Within PBEsol, manganese(II) metavanadate in C2/m is found to have a density of 3.626 g/cm³, a mean distance to the nearest neighbour of 1.743 Å, a lattice constant a of 9.800 Å, a lattice constant b of 3.424 Å, a lattice constant c of 6.953 Å and a β of the conventional cell of 97.02 °. When it is measured, a = 9.301, b = 3.532, c = 6.752 Å (powder XRD, on the paper's own axes). Sr2HfTiO6 in Amm2 ((001) in-plane biaxial strain of -0.75%) was studied in r²SCAN, where its energy relative to the unstrained cell equals 1.752 meV/atom and its mean in-plane stress, positive in tension equals -2.660 GPa. Ti3Ni4 in R-3 was studied in MEAM (force field), where its volume equals 12.7 Å³/atom. When it is measured, the volume is 13.23 Å³/atom (diffraction). spinel MgGa2O4 in Fd-3m (+4.5% biaxial strain in the (001) plane, other dimensions held) was studied in GLLB-SC, where its theoretical band gap equals 5.46 eV. Within PBEsol, Sr2VReS6 in Fm-3m (remark: without LO-TO splitting) is found to have a highest zone-center phonon of 484 cm-1. Within PBE, Al3AsSb2 in Imm2 (-1% biaxial strain in the (001) plane) is found to have a lowest optical phonon at the zone centre (negative if imaginary) of 64.34 cm⁻¹. titanium monosilicide in Cmmm was studied in PBEsol, where its transverse speed of sound in a polycrystal equals 3.663 km/s and its elastic Debye temperature equals 505.3 K. A15 Cr3Ir (+0.8% uniaxial deformation along [110]) was studied in PBEsol, where its volume equals 12.1 Å³/atom. In the lab, unstrained Cr3Ir (Pm-3n) shows a volume of 12.71 Å³/atom (diffraction). Within r²SCAN, TiW5N6 in P-31m is found to have a density of states within about 0.4 eV of the Fermi level of 0.416 states/eV per atom. Sn4S7Se in R3m (+3.6% biaxial strain in the (0001) plane) was studied in PBEsol, where its strain normal to the (0001) plane equals -1.643 %. Within PBE, TaMoCN in Pmm2 is found to have a density of states within about 0.2 eV of the Fermi level of 0.116 states/eV per atom. potassium metagermanate in C2/c was studied in MACE-MPA-0 (machine-learned potential), where its formation energy equals -1.73 eV/atom. LiFeF4 in I41/amd (at 7.5 GPa) was studied in mBJ (remark: not the ground state; doubtful), where its hole mass (harmonic mean over directions) equals 2.410 m_e. Within PBE, TiNi3GeSi3 in Pm ((001) in-plane biaxial strain of +3%) is found to have a longest distance from Ge to its first shell of neighbours of 2.864 Å and a strain normal to the (001) plane of -3.725 %. ScGaO3 in R32 was studied in LDA, where its electron effective mass equals 0.43 m_e. Within PBE, ScAlN2 in R-3m ((11-20) in-plane biaxial strain of +1%) is found to have a volume of 10.2 Å³/atom. anti-CdI2-type disilver monofluoride was studied in PBE, where its volume equals 15.5 Å³/atom. When it is measured, the volume is 14.56 Å³/atom (diffraction). Ce2Co2AlAs in P4mm was studied in PET-OMat-S (machine-learned potential), where its formation energy equals -0.56 eV/atom. Mg3ZnSe4 in P4/mmm was studied in LDA, where its density equals 4.906 g/cm³, its mean distance to the nearest neighbour equals 2.649 Å, its lattice constant a equals 3.788 Å, its lattice constant c equals 10.72 Å and its mean distance from the Se site to its 6 nearest neighbours equals 2.679 Å. Within PBEsol, cubic rubidium trifluorocadmate in Pm-3m (remark: without LO-TO splitting) is found to have a highest zone-center phonon of 418 cm-1. Ni3Cu in I4/mmm (-3% uniaxial deformation along [110]) was studied in PBE, where its density of states within about 0.2 eV of the Fermi level equals 1.284 states/eV per atom, its mean Fermi velocity equals 2.143 10⁵ m/s, its spin polarisation near the Fermi level equals -68.05 %, its largest spin moment on one atom equals 0.542 μB, its energy relative to the unstrained cell equals 7.908 meV/atom and its uniaxial stress, positive in tension equals -7.933 GPa. 3C-carborundum in F-43m (+3% [110] uniaxial strain, lateral dimensions fixed) was studied in PBEsol, where its static dielectric constant equals 10.6. In experiments on unstrained SiC (3C, F-43m), the static permittivity is 10. Within PBE+D3, Sn3C2Ge in Imm2 is found to have a theoretical band gap of 0.00 eV. Ba4HfO6 in R-3c was studied in HSE06, where its theoretical smallest direct gap equals 4.573 eV. perovskite caesium cadmium fluoride ((001) in-plane biaxial strain of -1.6%) was studied in PBEsol, where its electron effective mass equals 0.40 m_e. Within PBE+D3, In3AsSb2 in I-4m2 is found to have a volume of 33.6 Å³/atom. Within HSE06, Mn2NCl in Pm is found to have a magnetic moment of 0.00 μB/atom. Within PET-OMat-S (machine-learned potential), Cr3TaCN3 in P3m1 is found to have a volume of 9.1 Å³/atom. Within PBE, PtCoO2 in R-3m is found to have a lattice constant a of 2.853 Å, a lattice constant c of 17.91 Å, a density of 11.29 g/cm³, a mean distance to the nearest neighbour of 1.938 Å, a shortest distance from Co to its first shell of neighbours of 1.914 Å and a longest distance from Co to its first shell of neighbours of 1.914 Å. Measurements on it find a = 2.82, c = 17.8 Å (delafossite). PtCu2 in C2/m was studied in MEAM (force field), where its volume equals 13.0 Å³/atom. Within PBEsol, zirconium orthogermanate in P2/c is found to have a formation energy of -2.47 eV/atom. Within SevenNet-0 (machine-learned potential), Mg2CdZn5O8 in R3m ((0001) in-plane biaxial strain of -0.75%) is found to have a volume of 12.8 Å³/atom.